Within rVV10, the (010) surface plane of MgSn5Te6 (C2/m, no. 12) (19.8 Å thin film) is found to have an ionization energy of 4.6 eV.

Within r²SCAN+rVV10, a sheet of Mo2SeTe3 (C2/m) (1 layer) (remark: doubtful) is found to have an ionization energy of 5.0 eV.

Within hybrid DFT (HSE06), the (110) surface plane of Sr2Nb2O7 (C2/m, no. 12) (5.6 Å thin film) is found to have an ionization energy of 7.5 eV.

The (010) surface of MgCu2SiSe3Te (Cm) (4.1 Å film) was studied in HISS, where its ionization energy equals 6.2 eV.

Within DFT (r2SCAN), the (100) surface plane of Cu2AlBS4 (I-4, no. 82) (5.1 Å thin film) (remark: doubtful: the cells may differ in a second way, such as a distortion that only some of them made, so their differences needn't come from the stated change) is found to have an ionization energy of 5.4 eV.

Within HSEsol, a (110)-oriented film of Al2Se3 (approx. thickness 7 Å, Te instead of the outermost Se) is found to have an ionization energy of 6.2 eV.

Within hybrid DFT (HSE06), the (110) surface of M-YTaO4 (C2/c) (14.2 Å film) is found to have an ionization energy of 6.2 eV.

Within N12, the (11-20) surface of RbGaSbH (P3m1) (8.7 Å film) is found to have an ionization energy of 3.7 eV.

The (110) surface plane of B4CO4 (I-4, no. 82) (12.1 Å thin film) was studied in hybrid DFT (HSE06), where its ionization energy equals 7.9 eV.

A (100)-oriented film of TlHBr2 (≈7-Å-thick layer with the outermost Br substituted by Cl, indices in the ordered crystal's lattice basis) was studied in DFT (PBEsol), where its ionization energy equals 6.2 eV.

Within DFT-LDA, the (10-10) surface plane of Cd3S2Se (P63mc, no. 186) (3.6 Å thin film) is found to have an ionization energy of 5.9 eV.

A sheet of In3GaSe3S was studied in HISS (remark: doubtful), where its ionization energy equals 6.7 eV.

The (100) surface plane of NaAg2Cl3 (I4/mmm, no. 139) (7.8 Å thin film) was studied in hybrid DFT (HSE06), where its ionization energy equals 6.4 eV.

Within DFT (r2SCAN), the (11-20) surface plane of BeZnS2 (Cm, no. 8) (3.6 Å thin film) is found to have an ionization energy of 6.8 eV.

A (11-20) film of MgCN2 (about 8 Å thick, with Ba for the outermost Mg) was studied in DFT-LDA, where its ionization energy equals 3.0 eV.

Within DFT (PBEsol), the (010) surface plane of Cu2ZnSiS3Te (Cm, no. 8) (7.5 Å thin film) is found to have an ionization energy of 5.5 eV.

Within DFT (r2SCAN), the (010) surface plane of In4PAs3 (Cm, no. 8) (8.5 Å thin film) is found to have an ionization energy of 5.2 eV.

Within hybrid DFT (HSE06), an isolated sheet of Ge2SSe (P21/c, no. 14) (2L) is found to have an ionization energy of 5.1 eV. In experiments on Ge2SSe (alloy, Pnma), the ionisation energy is 5.6 eV (XPS).

The (11-20) surface plane of In2Ga2N3As (R3m, no. 160) (8.9 Å thin film) was studied in hybrid DFT (HSE06) (remark: doubtful: this k-mesh is coarse for a metal), where its ionization energy equals 5.0 eV.

An isolated sheet of MnS2O6F2 (P-3, no. 147) (3L) was studied in r²SCAN+D3(BJ), where its ionization energy equals 6.6 eV.

Within HSE06+D3, a sheet of ZrTeSe4 (P2/m) (2 layers) is found to have an ionization energy of 5.9 eV.

Within r²SCAN+SOC, the (100) surface plane of BaAl2S4 (P4/nbm, no. 125) (7.7 Å thin film) is found to have an ionization energy of 6.6 eV.

Within DFT (r2SCAN), the (110) surface plane of Bi3InSe6 (Cmc21, no. 36) (8.9 Å thin film) is found to have an ionization energy of 5.8 eV.

Within DFT (PBEsol), the (010) surface plane of double perovskite Sr2ScSbO6 (P21/c, no. 14) (11.4 Å thin film) is found to have an ionization energy of 6.1 eV.